tetragonal Cu2NiCo (P4/mmm, #123) by r2SCAN+rVV10 (remark: doubtful: it includes the strain energy of another functional's geometry) → ΔE_mix vs. Pm-3m Ni3Co and Pm-3m Cu3Co 49.32 meV atom⁻¹
orthorhombic GdGaAl3 (Fmm2, #42) by PET-OMat-S (machine-learned potential) → maximum phonon frequency at Γ (simulation cell) 372.9 cm⁻¹
HfTiNi3W (R3m) by SCAN (remark: doubtful: it includes the strain energy of another functional's geometry) → ΔE_mix vs. F-43m HfTiNi4 and F-43m HfTiW4 121.3 meV atom⁻¹
monoclinic LaSbO4 (lanthanum orthoantimonate) (C2/c, #15) by r2SCAN → wavenumber of the lowest-lying optical phonon at the Brillouin zone centre (negative if imaginary) 96.60 cm⁻¹, one-third of the trace of the high-frequency dielectric tensor 4.063, direction-averaged n(0) 2.016
hexagonal AuZn3 (P63/mmc, #194), in the unit cell of PdZn3 by HSE06 → density of states within about 0.2 eV of the Fermi energy 0.202 states/eV per atom
Mg2La3Ga (Cmmm) by PBEsol → Hill-averaged shear modulus GH 22.76 GPa, Young's modulus (Voigt–Reuss–Hill average) 57.67 GPa, directionally averaged bare plasma frequency 2.723 eV, directionally averaged resistivity–mean free path product 19.44 10⁻¹⁶ Ω m², Poisson's ratio (Voigt–Reuss–Hill average) 0.267, polycrystalline longitudinal sound velocity 3.694 km/s
B1 lead telluride, uniaxially strained by +3.6% along [111] by SevenNet-0 (machine-learned potential) (remark: without LO-TO splitting) → highest-frequency Γ mode without LO–TO splitting 47 cm⁻¹; vs lab value: unstrained PbTe (rock salt, Fm-3m): highest zone-centre phonon = 18 cm⁻¹ (5 K, optical spectroscopy)
GaScIn2N4 (Cm), -1% biaxial strain in the (100) plane by MACE-MPA-0 (machine-learned potential) → energy relative to the unstrained structure 2.841 meV atom⁻¹, average in-plane stress (σxx + σyy)/2 (tensile > 0) -3.917 GPa